Computed values

LaNi$_2$Pt$_2$Ga$_6$ [Amm2]
functional: GGA-PBEsol
volume: 15.9 A^3/atom

V$_3$Mo$_3$Sb$_2$ [R32]
functional: r²SCAN
volume: 15.6 A^3/atom

bct Sn [I4/mmm]
functional: r2SCAN+SOC
volume: 27.2 A^3/atom
experimental value: volume 29.51 Å³/atom (diffraction)

ZrGeSeTe$_3$ [Cmc2$_1$]
functional: rVV10
volume: 30.1 A^3/atom

Rh$_4$As$_4$Te$_3$Se [R3]
functional: PET-OMAD-S (machine-learned potential)
volume: 19.0 A^3/atom

BeSiAs$_2$ [Pmn2$_1$]
functional: PBEsol0
volume: 18.5 A^3/atom

VCu$_3$O$_6$ [Cmc2$_1$]
functional: r²SCAN
volume: 12.5 A^3/atom

TiNbC2 [P4/mmm]
functional: GGA-PBEsol
volume: 10.5 A^3/atom